Simulation summary

In2SrBa (space group R3m) was studied in HSE06, where its average volume per atom equals 39.6 A^3/atom.

Within optPBE-vdW, Pt4TaSe8Te2 (space group P3m1) is found to have an average volume per atom of 23.9 A^3/atom.

Mo3W2Nb3 (space group Immm) (biaxial ε∥ = +2%, (001) plane) was studied in PET-OMat-S (machine-learned potential), where its average volume per atom equals 17.0 A^3/atom.

MoWTa6 (space group I4/mmm) (biaxial ε∥ = +1%, (110) plane) was studied in PBEsol, where its average volume per atom equals 17.2 A^3/atom.

Al2CuS3I (space group Cm) was studied in PET-OMat-S (machine-learned potential), where its average volume per atom equals 22.7 A^3/atom.

Within r2SCAN+D3(BJ), Pt3SSe5 (space group P31m) is found to have an average volume per atom of 20.7 A^3/atom.

Within r2SCAN, Ba5In (space group P4/mmm) (+2% uniaxial strain along [100]) is found to have an average volume per atom of 57.6 A^3/atom.

VTiZrN4 (space group Cmc21) was studied in PBEsol, where its average volume per atom equals 9.8 A^3/atom.

Within r2SCAN+D3(BJ), NO2 (space group P-1) (at 6 gigapascals) is found to have an average volume per atom of 10.1 A^3/atom. In the lab, NO2 (P21/c) at ambient pressure shows a volume of 13.54 Å³/atom (228 K, diffraction).

Within PET-MAD-S 1.6 (machine-learned potential), ZrScAg8 (space group C2/m) is found to have an average volume per atom of 18.2 A^3/atom.

Sb2AsSe2 (space group C2/m) was studied in rev-vdW-DF2, where its average volume per atom equals 26.2 A^3/atom.

C26H12F2N2O4 (space group P21/c) (at 1 GPa) was studied in HSE06+D3, where its average volume per atom equals 9.6 A^3/atom. Experimentally, C26H12F2N2O4 (P21/c) at ambient pressure has a volume of 10.64 Å³/atom (295 K, diffraction).

In2HgO4 (space group Fd-3m) was studied in MACE-MPA-0 (machine-learned potential), where its average volume per atom equals 14.9 A^3/atom.

Ag5ScAs (space group P4/mmm) (biaxial ε∥ = -1%, (001) plane) was studied in SevenNet-l3i5 (machine-learned potential), where its average volume per atom equals 19.8 A^3/atom.

Co3PdNi4 (space group C2/m) (+2% biaxial strain in the (100) plane) was studied in EAM (force field), where its average volume per atom equals 11.7 A^3/atom.

Ir5Cr (space group Cmmm) (spiral magnetic structure, 120° turn angle) was studied in PBEsol, where its average volume per atom equals 13.6 A^3/atom.

Sc4Ba3O9 (space group R-3) (biaxial ε∥ = -2%, (0001) plane) was studied in PET-MAD-S 1.6+D3(BJ) (machine-learned potential), where its average volume per atom equals 13.8 A^3/atom.

Within PET-OMAD-S+D3(BJ) (machine-learned potential), SnHg2SiP4 (space group I-4) is found to have an average volume per atom of 22.2 A^3/atom.

Within r2SCAN, AlCr4Mo (space group F-43m) is found to have an average volume per atom of 12.7 A^3/atom.

Within HSE06, Hg4PbMg2Te7 (space group R3m) is found to have an average volume per atom of 36.4 A^3/atom.

Within r2SCAN+D3(BJ), MoSe2 (space group P-6m2) (at 1.5 gigapascals) is found to have an average volume per atom of 21.5 A^3/atom.

Within LDA, PbB2ZrO6 (space group R-3) is found to have an average volume per atom of 11.9 A^3/atom.

InNi4Y2Si3 (space group P-4m2) was studied in r2SCAN, where its average volume per atom equals 15.7 A^3/atom.

Fe7Mn (space group Im-3m) was studied in HSE06 (remark: doubtful), where its average volume per atom equals 12.9 A^3/atom.

Cu5NiCoRu3 (space group P4mm) (at 8 gigapascals) was studied in r2SCAN (remark: doubtful), where its average volume per atom equals 11.8 A^3/atom.

Within r2SCAN, Ir7Cu (space group Fm-3m) (biaxial ε∥ = -1%, (001) plane) is found to have an average volume per atom of 13.8 A^3/atom.

Sb2STe2 (space group R-3m) was studied in vdW-DF2, where its average volume per atom equals 35.2 A^3/atom.

Within MACE-MPA-0 (machine-learned potential), VNi2AgS4 (space group P-42m) (biaxial ε∥ = -1%, (001) plane) is found to have an average volume per atom of 20.7 A^3/atom.

Within PBEsol, V5CN4 (space group R-3m) is found to have an average volume per atom of 8.5 A^3/atom.

Within HSE06, Cd2Mg2Cs4Sb3P (space group Fmm2) (at 1.5 gigapascals) is found to have an average volume per atom of 33.0 A^3/atom.

Within WC, LiCrS2 (space group P-3m1) (remark: not the ground state) is found to have an average volume per atom of 15.4 A^3/atom. In experiments on it, the volume is 15.57 Å³/atom (diffraction).

CuPd (space group R-3m) was studied in SCAN, where its average volume per atom equals 13.2 A^3/atom. In experiments on CuPd (Pm-3m), the volume is 13.34 Å³/atom (diffraction).